Crystal, Space group, Functional, Computed widest gap near the Fermi level [eV], Computed gap between filled and empty levels [eV], observed
cubic AgBr₆Fr₂La, Fm3̄m, HSE06 hybrid DFT, 4.544, 4.544, -
3R-AgAlO₂, -, evGW0@r2SCAN, 3.028, 3.028, "optical gap = 3.6 eV (powder, diffuse reflectance)"